Computed values

Crystal  Space group  System  Theory  Remark  Result  measured
nickel diantimonide  Fm-3m, cubic  -  optB88-vdW  -  lowest optical phonon frequency at Γ (imaginary shown as negative) 113.6 cm-1  -
Zr2N  I41/amd, tetragonal  +1.5% (001) biaxial strain  mBEEF  -  D(E) averaged from about 0.2 eV below to about 0.2 eV above E_F 0.445 states/eV per atom; elastic strain energy 7.475 meV atom⁻¹; ⟨σ_∥⟩ (tension positive) 4.940 GPa  -
TiNi2B2  I4/mmm  -  SevenNet-l3i5 (machine-learned potential)  -  mean atomic volume 9.5 Å³ per atom  -
InAl3O6  R-3  -  r2SCAN meta-GGA  -  calculated minimum direct band gap 4.699 eV  -
Ta2CuPdAl2  C2/m, monoclinic  -  EAM (force field)  doubtful: it relaxed to a cell whose proportions differ from the given one's by over 8%; without LO-TO splitting  highest phonon wavenumber at q = 0 (without LO–TO splitting) 434 cm-1  -
ferroelectric LN  -  -0.5% (11-20) biaxial strain  DD-r2SCANH  -  calculated minimum direct band gap 5.856 eV  unstrained LiNbO3 (R3c): smallest direct gap 4.0 eV (single crystal, 298 K, direct transition)
ZrMgSi  P-6m2, hexagonal  -  HSE06 hybrid DFT  -  B_0 99 GPa  -
orthorhombic SiS2  Ibam  -1.5% uniaxial strain along [010]  rev-vdW-DF2  -  mean atomic volume 24.0 Å³ per atom  unstrained SiS2 (Ibam): volume 24.65 Å³/atom (diffraction)
BaPdLi2  R-3m, rhombohedral  -  r2SCAN meta-GGA  -  in-plane ρλ product 25.58 10⁻¹⁶ Ω m²; ρ × λ parallel to the c axis 21.06 10⁻¹⁶ Ω m²  -
GaAl4As3P2  R3m  -  PET-OMAD-S (machine-learned potential)  -  B_0 72 GPa  -
Tl2SnCd2Te4  C2/m, monoclinic  -  r2SCAN meta-GGA  -  mean atomic volume 34.1 Å³ per atom  -
SnSb4Se7  P-3m1  -  r2SCAN+rVV10  -  mean atomic volume 27.1 Å³ per atom  -